Computed values

With r2SCAN meta-GGA, we obtain for ordered AlP0.75As0.25 (space group Amm2, orthorhombic) a volume per atom of 21.1 Å³/atom. With DFT (PBEsol), we obtain for TiS (space group P63/mmc) a volume per atom of 14.3 Å³/atom. In experiments on it, the volume is 15.18 Å³/atom (diffraction). With PET-OMat-S (machine-learned potential), we obtain for V2Ir3Al (space group P4/mmm, tetragonal) a volume per atom of 13.9 Å³/atom. Calculations on Au5Pd (space group P4/mmm, tetragonal) with r2SCAN meta-GGA yield a volume per atom of 17.1 Å³/atom. With DFT (PBEsol), we obtain for LaPtGa3 (space group I4mm, tetragonal) a volume per atom of 19.6 Å³/atom. Calculations on chalcopyrite AgGaS2 (space group I-42d, tetragonal) ((001)-plane biaxial strain: -1.5%) with MS0 yield a volume per atom of 21.4 Å³/atom. As measured, unstrained AgGaS2 (I-42d) has a volume of 21.15 Å³/atom (diffraction). Calculations on V3Ta2WC6 (space group P4mm, tetragonal) with DFT (PBEsol) yield a volume per atom of 9.9 Å³/atom. With r2SCAN meta-GGA, we obtain for InNi2Si2 (space group I4/mmm, tetragonal) a volume per atom of 14.7 Å³/atom. With DFT (PBEsol), we obtain for PtAg2Zn3 (space group P4/mmm, tetragonal) a volume per atom of 14.8 Å³/atom. With HSE06 hybrid DFT, we obtain for KMg2BO3Cl2 (space group R32, rhombohedral) a volume per atom of 21.6 Å³/atom. Calculations on KNaCu2Se2 (space group P-3m1) with DFT (PBEsol) yield a volume per atom of 21.6 Å³/atom. With r2SCAN meta-GGA, we obtain for TiTaCo2Si2 (space group Amm2) (-1.2% biaxial strain in the (010) plane) a volume per atom of 12.9 Å³/atom.